Calculated properties

According to r²SCAN+rVV10, MgAu7 in Fm-3m has a shear modulus of 21 GPa and a Young's modulus of 60 GPa.
According to r²SCAN, the (201) surface plane of Cu4Al in P213 has a work function Φ of 4.48 eV.
At the the study of doping limits (r²SCAN, against HSE06's band edges) level, ZnGeTeO6 in P312 shows an n-type doping limit below the conduction band minimum of 0.31 eV and a p-type pinning energy relative to the VBM of 1.99 eV.
At the r²SCAN+rVV10 level, LiZn2V3O8 in C2/m shows a highest magnetic moment on any atom of 1.13 μ_B, a Js of 0.00 T and a lowest energy among non-FM spin configurations, referenced to FM of -12 meV per magnetic atom.
According to r²SCAN, PbNi4O8 in P-1 has a shear modulus of 46 GPa and a Young's modulus of 119 GPa.
Experiment gives Os2Ge3 (P-4c2) a volume of 15.02 Å³/atom (diffraction). According to r²SCAN, Os2Ge3 in P-4c2 has a mean atomic volume of 15.5 Å³ per atom.
At the HSE06 level, AgMg2F5 in Cmcm shows a calculated E_gap of 4.28 eV.
According to r²SCAN+rVV10, the (11-21) surface of HfTi3 in P6/mmm has an E_surf of 2.36 J/m².
At the r²SCAN level, Ti4Cd2O in C2/m shows a highest magnetic moment on any atom of 0.58 μ_B, a Js of 0.00 T, a magnitude of the spin polarisation P at the Fermi energy of 0.00 % and a lowest energy among non-FM spin configurations, referenced to FM of -6 meV per magnetic atom.
According to r²SCAN, Ca4Al2N in I41/amd has a magnetic moment per atom of 0.00 μ_B/atom.
At the r²SCAN level, the (0001) surface plane of SrAcIn in P63/mmc shows a work function Φ of 2.37 eV.
According to DD-RSH-CAM with spin-orbit coupling, InSbSe in Pnma has an offset of the lowest direct gap above the band gap calculated with DD-RSH-CAM of 0.15 eV.
Experimentally, Nd (dhcp, P63/mmc) has a density of 7.004 g/cm³ (298 K). According to r²SCAN, fcc Nd in Fm-3m has a calculated density of 6.74 g/cm^3 and a Fermi-level density of states of 1.299 per eV per atom.
According to LDA, the (113) surface plane of Sc2PdAl8 in P4/mmm has a work function Φ of 4.57 eV.
According to r²SCAN+rVV10, Ba2ZrS4 in I4/mmm has a magnetic moment per atom of 0.00 μ_B/atom.
At the r²SCAN level, Sc4FeGa12 in Im-3m shows a shear modulus of 51 GPa and a Young's modulus of 128 GPa.
According to r²SCAN+rVV10, CuBi3 in R-3m has a mean atomic volume of 27.0 Å³ per atom.
According to r²SCAN, the (201) surface of Li2Ag5Cd in Pbam has an E_surf of 0.80 J/m².
At the r²SCAN level, Sc3Ga in P63/mmc shows a calculated density of 4.03 g/cm^3, an E_hull (compound itself excluded from the hull) of 27 meV/atom, an E_coh per atom of 4.11 eV/atom and a Fermi-level density of states of 0.72 per eV per atom.
At the r²SCAN+rVV10 level, Mg3Hg2Se5 in Imm2 shows a bulk elastic modulus of 51 GPa.
According to DD-r²SCANH with spin-orbit coupling, Cs2SnSe3 in C2/m has a calculated E_gap of 3.67 eV.
According to r²SCAN+rVV10, BaAl2O(BO3)2 in R32 has a magnetic moment per atom of 0.00 μ_B/atom.
According to r²SCAN+rVV10, PbSn2Te3 in P-3m1 has an A({0001})/A_total from the Wulff construction of 0.9 %.
At the r²SCAN+U+rVV10 level, Mn3In2Cl8 in C2/m shows a shear modulus of 5 GPa and a Young's modulus of 14 GPa.
At the r²SCAN+rVV10 level, the (010) surface of TlPb2Se3 in Immm shows an E_surf of 0.38 J/m².
At the r²SCAN+D4 level, MoNCl3 in P-1 shows a formation energy of -0.90 eV/atom.
According to r²SCAN, Fe14GaSi in P4/mmm has a highest magnetic moment on any atom of 2.95 μ_B, a Js of 2.25 T, a magnitude of the spin polarisation P at the Fermi energy of 37 % and a lowest energy among non-FM spin configurations, referenced to FM of 49 meV per magnetic atom.
According to r²SCAN+rVV10, BaSnS2 in P21/c has a magnetic moment per atom of 0.00 μ_B/atom.
According to r²SCAN, DyMgIn in P-62m has a calculated density of 6.63 g/cm^3, an E_hull (compound itself excluded from the hull) of -78 meV/atom and a Fermi-level density of states of 0.13 per eV per atom.
At the HSE06 level, Cu2CdSnTe4 in I-42m shows a calculated smallest valence-to-conduction band separation at the same k-point of 0.69 eV.
According to r²SCAN, the (001) surface plane of LiRh3 in Imm2 has an E_surf of 2.10 J/m².
At the r²SCAN+rVV10 level, AuInSe2 in I-42m shows a calculated density of 7.02 g/cm^3, an E_hull (compound itself excluded from the hull) of 11 meV/atom and an E_coh per atom of 3.37 eV/atom.